[PBEsol] LaLuAl2O6 (space group Imm2, No. 44): cell volume per atom = 10 Å³/atom
[PBE] Bi2RuFeO6 (space group R3), +1.6% uniaxial strain along [0001]: average lateral strain = -0.369 %
[r2SCAN] Mg2NiCd2Zn (space group F222, No. 22), -1% uniaxial strain along [100]: longest center-to-vertex distance in the Cd coordination polyhedron = 3.493 Å, average lateral strain = 0.327 %
[CHGNet 0.3.0 (machine-learned potential)] 4H-germanium: elastic stiffness constant C44 = 4.25 GPa, ν_VRH = 0.468, HV (empirical estimate) = 0.533 GPa, polycrystalline longitudinal elastic wave velocity vl = 3.391 km s⁻¹, isotropic aggregate VS = 0.836 km s⁻¹, θD from elastic constants = 98.70 K; vs measured: Ge (Fd-3m): Poisson's ratio 0.207 (isotropic average of measured elastic constants), microindentation hardness 7.644 GPa, longitudinal speed of sound 5.18 km/s (293 K); Ge (cubic, Fd-3m): transverse speed of sound 3.2 km/s; Ge (diamond, Fd-3m): Debye temperature 370 K (0 K)
[PBEsol] MnNiF4 (space group Cmmm, No. 65), -2.4% uniaxial strain along [100], other dimensions held: average nearest-neighbor distance = 2.006 Å, minimum distance from Ni to its nearest neighbors = 1.997 Å, longest center-to-vertex distance in the Ni coordination polyhedron = 2.016 Å
[PET-OMAD-S (machine-learned potential)] Li2TaAsO6 (space group P4/m, No. 83): cell volume per atom = 10 Å³/atom
[rev-vdW-DF2] PtSnV2Se8 (space group P3m1, No. 156), +2% biaxial strain in the (0001) plane: lattice parameter a = 3.720 Å, cell length c = 22.48 Å, theoretical density = 6.454 g/cm^3, average nearest-neighbor distance = 2.588 Å, minimum distance from Se to its nearest neighbors = 2.522 Å, longest center-to-vertex distance in the Se coordination polyhedron = 2.713 Å
[LDA] HgBa2CuO4 (space group P4/mmm, No. 123), -1.5% biaxial strain in the (001) plane: cell volume per atom = 17 Å³/atom